When orthorhombic Cr₂GeO₆ (Pmn2₁, no. 31) is calculated with DFT (r2SCAN), the bulk modulus is 253 GPa. We ran DFT (r2SCAN) on monoclinic AuC₃PtTi₄ (P2₁/m, no. 11) and found that its shear modulus is 102 GPa and its Young's modulus is 262 GPa. We ran hybrid DFT (HSE06) on beta-Li₃O₄Ta (C2/c, no. 15) and found that its calculated least direct gap is 6.31 eV. Measurements on Li3O4Ta (C2/c) find a smallest direct gap of 4.85 eV (diffuse reflectance). When In2Bi (P63/mmc) is calculated with r2SCAN+rVV10, the shear modulus is 11 GPa and the Young's modulus is 30 GPa. When monoclinic AlCo₄Fe (C2/m, no. 12) is calculated with DFT (r2SCAN), the energy of the cheapest swap of two unlike atoms is -0.05 eV. We ran DFT (r2SCAN) on the (010) face of monoclinic Ba₄Nb₂O₉ (P2/c, no. 13) and found that its ionization energy is 3.5 eV. We ran DFT (r2SCAN) on trigonal As₁₆Ga₁₅In (P3m1, no. 156) and found that its net moment is 0.0 μB/atom. When cubic In₈Li₅Rh₃ (Pm3̄m, no. 221) is calculated with DFT (r2SCAN), the bulk modulus is 76 GPa.